Calculated properties

| crystal | space group | case | theory | remark | theoretical band gap [eV] | lab value |
|---|---|---|---|---|---|---|
| Mo2SiGe | P2/m, no. 10 | - | HSE06 | - | 0.0 | - |
| Li2CaOTe | P4/mmm, no. 123 | - | LDA (VWN) | - | 1.9 | - |
| CdI2-type silicon disulfide | P-3m1, no. 164 | +0.5% uniaxial strain along [11-20] | BEEF-vdW | - | 1.5 | - |
| TiZnSb | P4/nmm, no. 129 | - | r2SCAN | - | 0.0 | - |
| Y2ScInN4 | I4/mmm, no. 139 | at 3 GPa | PBEsol | - | 0.7 | - |
| Na2CdZrO4 | I-4, no. 82 | - | AK13 | - | 4.7 | - |
| Sc2InAl3N6 | P3m1, no. 156 | - | DD-RSH-CAM | - | 2.9 | - |
| magnesium oxide (MgO) | F-43m, no. 216 | - | HSE06@PBE | - | 5.2 | MgO (phase not stated): band gap = 7.8 eV (bulk value, approximate) |
| ZrNbMo | Imma, no. 74 | - | HSE06 | - | 0.0 | - |
| PbC2N2S2 | C2/c | - | TASK | - | 3.7 | - |
| Ga4PAs3 | I-42m | on the lattice of Al4PAs3 | PBEsol | - | 0.7 | Ga4PAs3 (alloy, F-43m): band gap = 1.72 eV (film, photoluminescence) |
| Zn4Sn3GeN8 | P1 | at 5 GPa | PBEsol | - | 0.6 | - |
| Ca4AuGa | P4/mmm, no. 123 | - | HSE06 | - | 0.0 | - |
| Sr2Ag3Al | Cm, no. 8 | - | HSE06 | - | 0.0 | - |
| MgZnSe2 | P-4m2, no. 115 | +0.75% shear strain between [100] and [001] | r2SCAN+D4 | - | 2.4 | - |
| InAl2Sb3 | I-4m2 | - | AK13 | - | 1.6 | - |
| K4HClBr2 | P2/m, no. 10 | - | HSE06 | - | 4.8 | - |
| CdMgS2 | Pmn21, no. 31 | - | HSE06 | - | 3.0 | - |
| MgRh2 | Fd-3m, no. 227 | - | HSE06 | - | 0.0 | - |
| In3GaAs4 | Pmm2, no. 25 | - | HSE06 | - | 0.5 | In0.75Ga0.25As (alloy, F-43m): band gap = 0.57 eV (12 K, band-to-band photoluminescence peak) |
| ZnSiN2 | P3m1 | +1.5% uniaxial strain along [11-20] | HSE06 | - | 2.0 | - |
| KBrCl2 | R-3m | - | PBEsol | - | 2.4 | - |
| FeInF6 | R-3 | - | r2SCANh | not the ground state | 4.3 | - |
| CsRbGeBr4 | I4mm | +2% biaxial strain in the (110) plane, other dimensions held | GW (G0W0@r2SCAN) | - | 2.4 | - |
| Al3BP3Sb | Pmm2, no. 25 | on the lattice of Al3BP3As | r2SCAN | - | 0.0 | - |
| InAlGa2P4 | Amm2 | - | r2SCAN+D4 | - | 1.5 | - |
| HfCrSi2C4 | P3m1, no. 156 | - | HISS | doubtful | 0.4 | - |
| Ta2GaC MAX phase | P63/mmc, no. 194 | +2.4% biaxial strain in the (0001) plane, other dimensions held | HSE06 | - | 0.0 | - |
| Al2C | P63/mmc, no. 194 | - | rVV10 | - | 0.0 | - |
| SrBaSi | P42/mmc | - | HSE06 | - | 0.2 | - |
| Sc2Se3 | Pnma | - | LDA | - | 0.0 | Sc2Se3 (Fddd): band gap = 2.13 eV |
| TiVP | P-62m, no. 189 | - | MGGAC | - | 0.0 | - |